Calculated properties

With r2SCAN meta-GGA, we obtain for 2H-Ge a lattice constant a of 3.995 Å, a lattice constant c of 6.601 Å, a density of 5.286 g/cm³, a mean distance to the nearest neighbour of 2.452 Å, a shortest distance from Ge to its first shell of neighbours of 2.452 Å and a longest distance from Ge to its first shell of neighbours of 2.469 Å. Experimentally, Ge (P63/mmc) has a = 3.986, c = 6.577 Å (nanostructure, synchrotron X-ray diffraction). Experimentally, Ge (cubic, Fd-3m) has a density of 5.33 g/cm³ (298 K). With HSE06 hybrid DFT, we obtain for InGa4PAs4 (R3m) (+1.5% biaxial strain in the (0001) plane) a lowest optical phonon at the zone centre (negative if imaginary) of 41.61 cm⁻¹. Calculations on CdZn3S3Se (P3m1) with DFT (PBEsol) yield a lowest optical phonon at the zone centre (negative if imaginary) of 39.80 cm⁻¹, a mean electronic relative permittivity of 6.481, a mean lattice thermal conductivity at 300 K of 10.53 W/(m K), a lattice thermal conductivity across the c axis at 300 K of 11.55 W/(m K), a lattice thermal conductivity along the c axis at 300 K of 8.489 W/(m K) and a mean lattice thermal conductivity at 300 K with a single isotope of each element of 10.99 W/(m K). Calculations on BeZn4SeTe4 (#44) with HSE06 hybrid DFT yield a calculated band gap of 2.36 eV. With SOGGA, we obtain for Sc4PAsBiSb (P2/m) a formation energy of -1.13 eV per atom. With r2SCAN meta-GGA, we obtain for Cd2InBiO6 (R3) a calculated smallest direct gap of 0.462 eV. Calculations on WVS3Se (#156) ((0001) plane strained biaxially by +1.5%, remaining dimensions unchanged) with r2SCAN+D3(BJ) yield a net magnetic moment of 0.16 μB per atom. With mBJ, we obtain for Y2ScInN4 (#65) a hole mass (harmonic mean over directions) of 0.492 m_e. Calculations on MnZn3Se4 (#111) with DFT (PBEsol) yield a formation energy of -0.56 eV per atom. Calculations on InB3As2Sb2 (P-4m2) with PET-MAD-S 1.6 (machine-learned potential) (remark: without LO-TO splitting) yield a highest zone-center phonon frequency of 622 cm⁻¹. Calculations on Bi8Pd3Rh (#12) with DFT (PBEsol) yield a density of states within about 0.4 eV of the Fermi level of 0.368 states/eV per atom and a highest zone-centre vibration of the computed cell of 117.2 cm⁻¹. Calculations on GaBAs2 (#160) (under 5 GPa) with HSE06 hybrid DFT yield a volume of 17.2 Å³ per atom.